First-principles data

## Hf2MoC3 (P63/mmc)
r2SCAN results
formation energy per atom: -0.79 eV atom⁻¹

## wurtzite ZnS
r2SCAN+rVV10 results
total magnetic moment per atom: 0.00 μB per atom

## Mg₅SiAs₂ (R-3m)
HSE06 results
computed direct band gap: 1.42 eV

## ZnMg₃O₄ (Pm-3m)
r2SCAN results
bulk modulus B0: 173 GPa

## CdTe (P6₄22)
AMSET without the carriers' screening of phonons (r2SCAN's bands fitted to HSE06's, with spin-orbit coupling) results
hole mobility at 600 K (AMSET): 24 cm² V⁻¹ s⁻¹
AMSET-calculated p-type power factor maximized over carrier concentration at 600 K: 10.1 μW/(cm K²)
AMSET-predicted Seebeck coefficient α at nh = 10¹⁹ cm⁻³ and T = 600 K: 362 μV/K
figure of merit zT at 600 K and optimal hole doping, using an assumed value of κl: 0.47
μh (AMSET, 600 K, second-best axis): 15 cm² V⁻¹ s⁻¹
Fröhlich scattering rate for holes in the pristine material at 600 K: 172.6 per ps

## Al₂BeAs₂Te (P3m1), temperature: 300
Boltzmann equation in PET-MAD, on a structure that the potential relaxed and DFT didn't results
coherence fraction κC/κL at 300 K (MLIP, BTE): 0.26 %
four-phonon scattering fraction for heat-carrying phonons at 300 K (BTE, MLIP): 11.4 %
phonon mean free path at 50% cumulative lattice thermal conductivity at 300 K (BTE, machine-learning potential): 177.6 nm
lattice thermal conductivity κa at 300 K (Boltzmann transport, ML potential): 51.57 W/mK
κL along b at 300 K (BTE, MLIP): 51.57 W/mK
lattice thermal conductivity κL in the c direction at 300 K from the phonon BTE with a machine learning interatomic potential: 39.81 W/mK

## Ni₂GeO₄ (Pnma)
r2SCAN+U results
bulk modulus B0: 151 GPa
observed: Ni2GeO4 (Fd-3m): bulk modulus = 203 GPa

## CsW2O6 (Fd-3m)
r2SCAN+rVV10 results
total magnetic moment per atom: 0.11 μB per atom

## Na2LiMgB6C6 (P312)
PBEsol results
ωln: 62.9 meV
London penetration depth λL in the clean limit: 84 nm
coherence length ξ of the defect-free superconductor: 15 nm
relative spread of the superconducting gap Δk across the Fermi surface: 112 %
λ⟨ω²⟩: 4756 meV²

## FeCs₂O₄ (Pnma), temperature: 300
self-consistent phonons (a learned potential corrected by r2SCAN+U, on DFT's structure as the potential relaxed it when warm) results
static ω_min in the supercell (SCPH, 300 K, r2SCAN+U-corrected MLIP): 21 cm⁻¹
lowest static phonon frequency among cell-doubling modes, from SCPH at 300 K using an r2SCAN+U-corrected interatomic potential: 21 cm⁻¹
static ω(Γ) of the lowest optical branch (SCPH, 300 K, r2SCAN+U-corrected MLIP): 36 cm⁻¹
static frequency of the lowest zone-center optical phonon, if polar, at 300 K (SCPH, r2SCAN+U-corrected potential): 36 cm⁻¹
degree of anharmonicity σ at 300 K (SCPH, potential corrected to r2SCAN+U): 0.27
lattice vibrational free energy Fph(300 K) within SCPH (MLFF corrected to r2SCAN+U): -3.4 meV atom⁻¹

## Cu₂LiNaO₄ (P2/m), temperature: 300
Boltzmann equation in the hybrid HSE06 results
mean phonon Γ/ω (HSE06, 300 K): 13.8 %

## SrCN₂ (Pnnm)
HSEsol results
cell volume per atom: 15.9 Å^3/atom
observed: SrCN2 (R-3m): volume = 17.12 Å³/atom (293 K, diffraction)